Calculations on LaIrSi3 (I4mm) (+2% biaxial strain in the (001) plane, other dimensions held) with r2SCAN meta-GGA yield a calculated band gap of 0.00 eV. In the lab, unstrained LaIrSi3 (I4mm) shows a band gap of 0 eV (a metal, no gap).
With GW (G₀W₀@PBE), we obtain for tetragonal BeZnS₂ (P4̄m2, #115) a calculated band gap of 4.27 eV.
Calculations on trigonal WMoCSi (P3m1, #156) with DFT (PBE) yield a calculated band gap of 0.00 eV.
Calculations on NaCl-type SrSe (at 2 GPa) with PBE0 yield a calculated band gap of 4.02 eV. In the lab, SrSe (NaCl type, Fm-3m) at ambient pressure shows a band gap of 3.81 eV (single crystal, 2 K, indirect, X conduction band to Γ valence band).
Calculations on rhombohedral ZnSiN₂ (R3m, #160) (+1.5% biaxial strain in the (0001) plane, other dimensions held) with HSE06@PBE yield a calculated band gap of 2.00 eV.
With HSE06 hybrid DFT, we obtain for cubic ordered In₀.₂₅Al₀.₇₅As (P4̄3m, #215) a calculated band gap of 2.19 eV.
Calculations on hexagonal CrPb₂ (P6₂22, #180) with r2SCAN meta-GGA yield a calculated band gap of 0.00 eV.
With B3LYP, we obtain for tetragonal KTcS₄ (I4₁/a, #88) a calculated band gap of 1.54 eV.
With r2SCAN meta-GGA, we obtain for trigonal Pd₂CuAu (P3m1, #156) (on the lattice of Pd2CuIn) a calculated band gap of 0.00 eV.
Calculations on trigonal SiC (P3m1, #156) (+1.5% biaxial strain in the (0001) plane) with PBE0@PBE yield a calculated band gap of 2.23 eV. Measurements on unstrained SiC (4H, P63mc) find a band gap of 3.2 eV (scanning tunnelling spectroscopy).
Calculations on wurtzite CdTe (P6₃mc, #186) (at 4.5 GPa) with r2SCAN meta-GGA yield a calculated band gap of 1.50 eV. As measured, CdTe (P63mc) has a band gap of 1.47 eV (film, UV-Vis absorption).
With HSE06 hybrid DFT, we obtain for wurtzite ZnS (P63mc) (+3% biaxial strain in the (0001) plane, other dimensions held) a calculated band gap of 3.27 eV. In the lab, unstrained ZnS (2H, P63mc) shows a band gap of 3.91 eV (2 K, gap at Gamma).
Calculations on w-BN (P63mc) (+2% biaxial strain in the (10-10) plane) with HSE06@PBE yield a calculated band gap of 6.52 eV. In experiments on unstrained BN (hexagonal, P63/mmc), the band gap is 6.4 eV (approximate).
Calculations on rhombohedral ordered Ge₀.₅Si₀.₅C (R3m, #160) (-1.2% biaxial strain in the (11-20) plane) with HSE06@PBE yield a calculated band gap of 0.99 eV.
With DFT (PBEsol), we obtain for hexagonal NiAs (P6₃/mmc, #194) (on the lattice of NiSb) a calculated band gap of 0.00 eV. In experiments on unstrained NiAs (niccolite, P63/mmc), the band gap is 0 eV (metallic, no gap).
Calculations on B2 NiBe with DFT (PBEsol) yield a calculated band gap of 0.00 eV.
Calculations on hexagonal HfTaC₂ (P6̄m2, #187) with optB88-vdW yield a calculated band gap of 0.00 eV.
With DFT (PBE), we obtain for rhombohedral SrB₂SnO₆ (R3̄, #148) (on the lattice of CaB2SnO6) a calculated band gap of 4.25 eV.
Calculations on cubic MgNiBi (F4̄3m, #216) (on the lattice of MgNiSb) with r2SCAN meta-GGA yield a calculated band gap of 0.00 eV.
Calculations on tetragonal ordered W₀.₅Mo₀.₅GeSi (P4mm, #99) with r2SCAN meta-GGA yield a calculated band gap of 0.00 eV.
With HSE06 hybrid DFT, we obtain for trigonal ordered AlP₀.₅As₀.₅ (P3m1, #156) a calculated band gap of 2.44 eV.
Calculations on ZnSe with HSE06@PBE yield a calculated band gap of 2.39 eV. When it is measured, the band gap is 2.8 eV (bulk).
With DFT (PBEsol), we obtain for tetragonal Na₂PtH₄ (I4/mmm, #139) (+2% biaxial strain in the (001) plane, other dimensions held) a calculated band gap of 2.11 eV.
Calculations on zinc-blende Si₀.₅Ge₀.₅ (-0.5% biaxial strain in the (001) plane) with GFN1-xTB (tight binding) yield a calculated band gap of 0.30 eV. Measurements on Si0.5Ge0.5 (alloy, amorphous) find an optical gap of 1.43 eV (film, hydrogenated a-Si,Ge:H, about 50 at.% Ge, magnetron sputtered, Tauc plot).
Calculations on hexagonal diamond Si (P6₃/mmc, #194) (at 8 GPa) with HSE06@PBE yield a calculated band gap of 0.80 eV. Experiment gives Si (4-layer polytype, P63/mmc) at ambient pressure a band gap of 1.2 eV (optical transmission).
Calculations on M'-YTaO₄ (P2/c, #13) with HSE06@PBE yield a calculated band gap of 5.93 eV. Measurements on it find an optical gap of 5.1 eV (at an unstated temperature, from absorption and luminescence, on a powder).
Calculations on Al (+0.5% biaxial strain in the (110) plane) with RPBE yield a calculated band gap of 0.00 eV. In the lab, unstrained Al (Fm-3m) shows a band gap of 0 eV (a metal, no gap).
With HSE06@PBE, we obtain for trigonal GaAl₂As₃ (P3m1, #156) a calculated band gap of 1.87 eV.
Calculations on orthorhombic LiC (Immm, #71) with DFT (PBEsol) yield a calculated band gap of 3.17 eV.
With HSE06 hybrid DFT, we obtain for trigonal MgGeN₂ (P3m1, #156) (+1.6% biaxial strain in the (0001) plane) a calculated band gap of 1.25 eV. Experiment gives MgGeN2 (Pna21) a band gap of 4.28 eV (film, optical transmittance).
Calculations on clausthalite (PbSe) (at 2 GPa) with GW (G₀W₀@PBE) yield a calculated band gap of 0.21 eV. In experiments on PbSe (Fm-3m) at ambient pressure, the band gap is 0.27 eV (approximate).
With r2SCAN meta-GGA, we obtain for zinc-blende CdS (F4̄3m, #216) a calculated band gap of 1.43 eV. When it is measured, the band gap is 2.42 eV (sphalerite, 298 K).